First-principles data

## W₃MoS₈, nanosheet
GFN1-xTB (tight binding) results
calculated bandgap: 1.9 eV

## rhombohedral gallium fluoride, (101̄0) facet, film 5.7 angstroms in thickness
HSE06@PBE results
calculated bandgap: 6.0 eV
observed: bulk GaF3 (rhombohedral, R-3c): band gap = 9.6 eV

## Cs2GeF6 in Fm-3m, (110) surface, 13.0 Å film
PBE0@PBE results
calculated bandgap: 8.9 eV

## dititanium nitride in No. 166, (112̄0) facet, film 4.5 angstroms in thickness
DFT (PBEsol) results
calculated bandgap: 0.0 eV

## rutile germania in No. 136, (001) facet, film 5.8 angstroms in thickness
r2SCAN meta-GGA results
remark: doubtful
calculated bandgap: 3.0 eV
observed: bulk GeO2 (rutile, P42/mnm): band gap = 4.68 eV

## 2H-tin disulfide in No. 164
PBE+D3(BJ) results
calculated bandgap: 1.2 eV
observed: band gap = 2.1 eV (berndtite)

## AlGaInP₃ in No. 44, (010) facet, film 4.0 angstroms in thickness
HSE06@PBE results
calculated bandgap: 2.5 eV

## AlGaPSb in No. 160, (112̄0) facet, film 8.3 angstroms in thickness
r2SCAN meta-GGA results
calculated bandgap: 1.2 eV

## TiHf₂N₃ in No. 12
DFT (PBE) results
calculated bandgap: 0.0 eV

## HfZr in P-6m2, (11-20) surface, 9.6 Å film
DFT (PBE) results
calculated bandgap: 0.0 eV

## LuRbSe₂ in No. 166, (112̄0) facet, film 4.2 angstroms in thickness
HSE06@PBE results
calculated bandgap: 3.4 eV

## YKS₂ in No. 166, (112̄0) facet, film 6.1 angstroms in thickness
HSE06@PBE results
calculated bandgap: 3.0 eV
observed: YKS2 (R-3m): band gap = 4.01 eV (doped, band edge in photoluminescence excitation)

## WMoSe4 in Pmma, sheet, 2 layers
HSE06 hybrid DFT results
calculated bandgap: 1.7 eV
observed: Mo0.5W0.5Se2 (monolayer, P63/mmc): optical gap = 1.57 eV (monolayer, 300 K, photoluminescence)

## AlGa₂InSb₄ in No. 8
HSE06@PBE results
calculated bandgap: 0.7 eV

## TlAgTe in No. 62, (010) facet, film 9.7 angstroms in thickness
r2SCAN meta-GGA results
calculated bandgap: 1.2 eV

## auric oxide in No. 43, (010) facet, film 6.5 angstroms in thickness
DFT (PBE) results
remark: doubtful: the gap is so narrow that the bands may be crossed or inverted
calculated bandgap: 0.1 eV